First-principles data

inverse spinel cobalt orthotitanate (P4122, No. 91) / r2SCAN+U+rVV10 / density: 5.07 g/cm³; vs observed: Co2TiO4 (phase not stated): density 5.1 g/cm³ (cubic crystals)
corundum-type chromia / r2SCAN+rVV10 / volume: 9.6 Å³ per atom; vs observed: volume 9.65 Å³/atom (diffraction)
LuBiTe2S (R3m) / r2SCAN+D4 / density: 7.43 g/cm³ / energy above competing phases: 142 meV/atom
α-sodium manganese dioxide / PBE0 / theoretical band gap: 4.58 eV
strontium hexafluorosilicate (Fm-3m, No. 225) / DFT-HSE06 / theoretical band gap: 9.32 eV
Ti2N2BrCl (Pc, No. 7) / r2SCAN+rVV10 / density: 3.00 g/cm³ / energy above competing phases: 163 meV/atom / cohesive energy: 5.30 eV/atom
Ca4Co4O9 (P2/m) / r2SCAN+U / theoretical band gap: 0.75 eV
calcium hexafluoroplumbate (R-3, No. 148) / DFT-PBE / density: 3.81 g/cm³ / energy above competing phases: -73 meV/atom / cohesive energy: 4.16 eV/atom